Calculated properties

| formula | symmetry | case | theory | remark | highest zone-center phonon [cm⁻¹] | measured |
|---|---|---|---|---|---|---|
| orthorhombic Al2 As1 Ga1 P2 | Imm2 | sheared by +1.5% between the [001] and [100] axes | PBEsol | without LO-TO splitting | 434 | - |
| C15 Au2Pb | - | - | EAM (force field) | without LO-TO splitting | 128 | - |
| rhombohedral Al1 B1 N2 | R3m | +1% biaxial strain parallel to (0001) | SevenNet-l3i5 (machine-learned potential) | without LO-TO splitting | 975 | - |
| monoclinic Ge4 Pb1 Si7 | Cm | - | PBEsol | without LO-TO splitting | 477 | - |
| CaPbHf2O6 | P4/mmm | - | SevenNet-l3i5 (machine-learned potential) | without LO-TO splitting | 768 | - |
| Br2 Ni1 | - | two-dimensional structure, lattice fixed to that of NiCl2 | PBE | without LO-TO splitting | 226 | - |
| monoclinic Ge2 N4 Si1 | Cc | [010] axis strained uniaxially by -2% | r2SCAN | without LO-TO splitting | 921 | - |
| Sr4As3 | I-43d | - | PET-OMat-S (machine-learned potential) | without LO-TO splitting | 144 | - |
| SiGe7 | P3m1 | -4.5% uniaxial strain along [0001], other dimensions held | PBEsol | without LO-TO splitting | 418 | - |
| cubic Ge1 Os1 | P213 | - | PBEsol | without LO-TO splitting | 310 | - |
| monoclinic Al1 B7 N6 P2 | Pm | - | GFN1-xTB (tight binding) | without LO-TO splitting | 1766 | - |
| ZrN | P63/mmc | - | LDA | without LO-TO splitting | 661 | - |
| rhombohedral Ca2 I1 N1 | R-3m | - | PBE | without LO-TO splitting | 367 | - |
| S2 Ta1 | - | two-dimensional structure | PBEsol | without LO-TO splitting | 392 | - |
| trigonal As2 Ga3 In1 Sb2 | P3m1 | - | r2SCAN | without LO-TO splitting | 246 | - |
| tetragonal Ca1 O3 Zr1 | P4mm | - | PBE | without LO-TO splitting | 585 | - |
| tetragonal Al1 As3 In2 | I-4m2 | -2.4% biaxial strain parallel to (110) | r2SCAN | without LO-TO splitting | 353 | - |
| trigonal Bi1 Ga3 N6 Sc2 | P3m1 | - | PET-MAD-S 1.6 (machine-learned potential) | without LO-TO splitting | 641 | - |
| orthorhombic Br5 Cs2 Cu2 I1 | Fmm2 | - | PBE | without LO-TO splitting | 277 | - |
| trigonal Pd1 Pt1 Te2 | P-3m1 | - | PET-OMat-S (machine-learned potential) | without LO-TO splitting | 153 | - |
| tetradymite-type Sb2SeTe2 | R-3m | +1.5% biaxial strain in the (0001) plane | LDA | without LO-TO splitting | 179 | unstrained Sb2SeTe2 (rhombohedral tetradymite-type, R-3m): highest zone-centre phonon 168 cm⁻¹ (300 K, polarised micro-Raman) |
| trigonal Cr1 Mo1 N2 | P-3m1 | - | PBEsol | without LO-TO splitting | 651 | - |
| cubic Li3 Pd1 | Pm-3m | - | r2SCAN+rVV10 | without LO-TO splitting | 437 | - |
| rock-salt LaP | Fm-3m | -2.4% biaxial strain in the (001) plane | RPBE | without LO-TO splitting | 198 | - |